{"compound": "orthorhombic HfZrO4", "space_group": "Pban, no. 50", "system": "(100) in-plane biaxial strain of +2%", "method": "DFT-PBE", "lattice constant a [Å]": 5.067, "lattice constant b [Å]": 5.366, "lattice constant c [Å]": 5.210, "density [g/cm³]": 7.823, "mean distance to the nearest neighbour [Å]": 2.072, "shortest distance from Zr to its first shell of neighbours [Å]": 2.077}
{"compound": "monoclinic SiO2", "space_group": "C2/c, no. 15", "system": "uniaxially strained by -2.25% along [100]", "experiment": "unstrained SiO2 (crystalline silica): density = 2.66 g/cm³", "method": "DFT (r2SCAN)", "lattice constant a [Å]": 8.732, "lattice constant b [Å]": 4.900, "lattice constant c [Å]": 8.804, "density [g/cm³]": 2.289, "mean distance to the nearest neighbour [Å]": 1.607, "shortest distance from O to its first shell of neighbours [Å]": 1.602}
{"compound": "MgNd2Cu2", "space_group": "P4/mbm", "system": "-1.6% biaxial strain in the (001) plane", "experiment": "unstrained MgNd2Cu2 (P4/mbm): a = 7.783, c = 3.84 Å (diffraction)", "method": "DFT-PBEsol", "lattice constant a [Å]": 7.441, "lattice constant c [Å]": 3.971, "density [g/cm³]": 6.645, "mean distance to the nearest neighbour [Å]": 2.788, "shortest distance from Nd to its first shell of neighbours [Å]": 2.941, "longest distance from Nd to its first shell of neighbours [Å]": 2.978}
{"compound": "wurtzite CdTe", "space_group": "P63mc, no. 186", "experiment": "a = 4.57, c = 7.47 Å, density = 5.9 g/cm³ (wurtzite, 300 K)", "method": "DFT-PBEsol", "lattice constant a [Å]": 4.585, "lattice constant c [Å]": 7.520, "density [g/cm³]": 5.822, "mean distance to the nearest neighbour [Å]": 2.811, "shortest distance from Te to its first shell of neighbours [Å]": 2.811, "longest distance from Te to its first shell of neighbours [Å]": 2.816}